Simulation summary

| Crystal | Space group | Theory | Remark | Volume [Å³/atom] | expt. |
|---|---|---|---|---|---|
| tolbachite (Cl2Cu) | - | revTPSS | it relaxed far from the starting structure | 28 | volume = 21.92 Å³/atom (diffraction) |
| ISSc | Pmmn, orthorhombic | SCAN | - | 31 | - |
| Mn3Si | Fm-3m | DFT (PBE) | - | 11 | volume = 11.71 Å³/atom (diffraction) |
| zircon-type LuPO4 | I41/amd | r2SCAN+D3 | - | 11 | volume = 11.45 Å³/atom (diffraction) |
| L12 Pd3Sn | Pm-3m | r2SCAN+D4 | - | 16 | volume = 15.61 Å³/atom (diffraction) |
| K4Nb6O17 | Pna21, orthorhombic | revPBE+D3 | - | 16 | volume = 15.55 Å³/atom (diffraction) |
| BaIn2La2Se7 | Pbam, orthorhombic | B3LYP | - | 30 | - |
| NdTe2 | P4/nmm, tetragonal | r2SCANh | - | 31 | volume = 29.30 Å³/atom (diffraction) |
| Heusler Co2GeMn | - | AM05 | - | 11 | - |
| A15 Cr3Ga | Pm-3n, cubic | OFR2 | - | 12 | volume = 12.58 Å³/atom (diffraction) |
| Ba2YCu3O7 | Pmmm | optB86b-vdW | - | 13 | volume = 13.24 Å³/atom (diffraction) |
| rock-salt RbI | Fm-3m | PET-OMATPES (a learned potential that was trained on r2SCAN), at its own relaxed structure and not DFT's | - | 51 | volume = 49.47 Å³/atom (diffraction) |